{"formula": "La3Al5O12", "sg": "Ia-3d", "xc": "r²SCAN", "magnetic moment per atom [μ_B/atom]": 0.00}
{"formula": "ZrTi₂N₃", "sg": "Immm, no. 71", "case": "neutral nitrogen vacancy defect", "xc": "r²SCAN", "change in net spin moment caused by a single vacancy [μB]": 0.00}
{"formula": "MnAl₂Si", "sg": "P4₂/mnm, no. 136", "xc": "the RPA on formation and cohesion (on r2SCAN's orbitals)", "remark": "from α-Mn", "energy of formation from the elements within the RPA [eV/atom]": -0.25}
{"formula": "YBiS₃", "sg": "P2₁/m, no. 11", "xc": "r2SCAN+rVV10", "bulk modulus [GPa]": 38}
{"formula": "Cu₂MgSiSe₃S", "sg": "Cm, no. 8", "xc": "r2SCAN+rVV10", "ρ_calc [g/cc]": 4.48, "energy above the lowest-energy combination of other phases [meV/atom]": 25, "cohesive energy [eV/atom]": 3.93}
{"formula": "In₂Te", "sg": "P3̄m1, no. 164", "case": "sulfur interstitial defect", "xc": "r2SCAN+rVV10", "binding energy (BE) of one additional S atom [eV]": 0.15, "relaxation volume of one S interstitial [Å^3]": 43.5, "difference in total cell magnetic moment (with minus without one interstitial S atom) [μB]": 0.00}
{"formula": "Ca₃Ag₂Cl₈", "sg": "R3̄m, no. 166", "xc": "HSE06", "calculated smallest valence-to-conduction band separation at the same k-point [eV]": 4.82}
{"formula": "CuInSnS₄ thiospinel", "sg": "Imma, no. 74", "xc": "r²SCAN", "ρ_calc [g/cc]": 4.85, "energy above the lowest-energy combination of other phases [meV/atom]": -17, "cohesive energy [eV/atom]": 3.65, "observed": "CuInSnS4 (cubic, Fd-3m): density 4.906 g/cm³ (calculated from X-ray cell)"}
{"formula": "SrMgCo(PO₄)₂", "sg": "P1̄, no. 2", "xc": "r2SCAN+U", "bulk modulus [GPa]": 81}
{"formula": "NbPt₃", "sg": "I4/mmm, no. 139", "xc": "r²SCAN", "V/N [Å3/atom]": 15.6, "observed": "NbPt3 (P21/m): volume 15.35 Å³/atom (diffraction)"}
{"formula": "Ce₂NiN₃(103) slab", "sg": "Immm, no. 71", "xc": "r²SCAN", "E_ads(H) from r2SCAN [eV]": -0.90, "E_ads(S) from r2SCAN [eV]": -0.95, "r²SCAN adsorption energy difference ΔE_H* − ΔE_S* [eV]": 0.05}
{"formula": "Ti₆Al₇", "sg": "R3̄m, no. 166", "xc": "PBEsol", "ρ_calc [g/cc]": 3.84, "energy above the lowest-energy combination of other phases [meV/atom]": 60, "D(E_F) [per eV per atom]": 0.63}
{"formula": "RbEr₂Cu₃Se₅", "sg": "Cmcm, no. 63", "xc": "r²SCAN", "V/N [Å3/atom]": 22.7, "observed": "volume 22.87 Å³/atom (diffraction)"}
{"formula": "YRh5", "sg": "P6/mmm", "case": "(11-20) surface", "xc": "r²SCAN", "surface energy γ [J/m2]": 2.01}
{"formula": "anti-Th3P4-type Y₄Sb₃(411) slab", "xc": "r²SCAN", "surface energy γ [J/m2]": 1.01}
{"formula": "SnSb₂Te₄", "sg": "R3̄m, no. 166", "xc": "rev-vdW-DF2", "magnetic moment per atom [μ_B/atom]": 0.00}
{"formula": "Ca₃Co(CN)₃", "sg": "P6₃/m, no. 176", "xc": "r²SCAN", "ρ_calc [g/cc]": 2.82, "energy above the lowest-energy combination of other phases [meV/atom]": -13, "cohesive energy [eV/atom]": 5.54}
{"formula": "copper titanate", "sg": "P2₁/c, no. 14", "xc": "a learned potential, on slabs that it relaxed and DFT didn't", "Wulff-averaged surface energy from slabs optimized by a machine learning interatomic potential without DFT relaxation [J/m2]": 1.12, "area fraction of the dominant facet family in the Wulff shape (MLIP-relaxed slabs, no DFT relaxation) [%]": 30, "Wulff shape flatness (MLIP-relaxed slabs, no DFT relaxation)": 1.017, "elongation of the Wulff construction from slabs optimized with a machine learning interatomic potential but not with DFT": 1.13, "equilibrium morphology sphericity (slabs optimised by ML potential, not by DFT)": 0.94}
{"formula": "SnSbTe₃", "sg": "R3̄, no. 148", "xc": "r2SCAN+rVV10", "magnetic moment per atom [μ_B/atom]": 0.00}
{"formula": "CoTcSb₂O₆", "sg": "C2/c, no. 15", "xc": "r2SCAN+U", "maximum atomic magnetic moment μ_max [μB]": 2.60, "magnetization [T]": 0.00, "energy of the lowest non-ferromagnetic order relative to the ferromagnetic state [meV per magnetic atom]": -38}
{"formula": "Nb₂B₃(151) slab", "sg": "Cmcm, no. 63", "xc": "r²SCAN", "surface energy γ [J/m2]": 2.74}
{"formula": "Ba4Ge2O", "sg": "P21/m", "xc": "HSE06", "calculated band gap [eV]": 0.00}
{"formula": "MoTc₂P₁₂", "sg": "C2/c, no. 15", "xc": "r²SCAN", "formation energy per atom [eV/atom]": -0.40}
{"formula": "Zn₂SiS₄", "sg": "I4̄, no. 82", "xc": "r²SCAN", "ion-clamped dielectric constant (r²SCAN)": 5.41}
{"formula": "Y₁₆C₇SbS₈", "sg": "P1̄, no. 2", "xc": "HSE06", "ρ_calc [g/cc]": 4.97, "energy above the lowest-energy combination of other phases [meV/atom]": 55}
{"formula": "Y₅Ru₂", "sg": "C2/c, no. 15", "xc": "r²SCAN", "remark": "another defect is cheaper", "energy cost of the most favourable interchange of two atoms of different species [eV]": 4.68}
{"formula": "Y3PtO", "sg": "Cmcm", "xc": "r2SCAN+rVV10", "rigidity modulus [GPa]": 41, "elastic modulus [GPa]": 108}
{"formula": "2H-gallium(III) phosphide(101̄0) slab", "xc": "r2SCAN+rVV10", "surface energy γ [J/m2]": 0.92, "observed": "GaP (zinc-blende, F-43m): surface energy 1.9 J/m² ((110) face)"}
{"formula": "La₄Ir₂Cl(0001) slab", "sg": "R3̄m, no. 166", "xc": "RPBE", "E_ad of N using RPBE [eV]": -0.63}
{"formula": "CaHfN₂", "sg": "I4₁/amd, no. 141", "xc": "HSE06", "calculated band gap [eV]": 1.07}
{"formula": "Mg₈Cd₃ZnS₁₂", "sg": "P1, no. 1", "xc": "r2SCANh", "formation energy per atom [eV/atom]": -1.41}
{"formula": "ThCu₂As₂", "sg": "Pnma, no. 62", "xc": "r²SCAN", "formation energy per atom [eV/atom]": -0.76}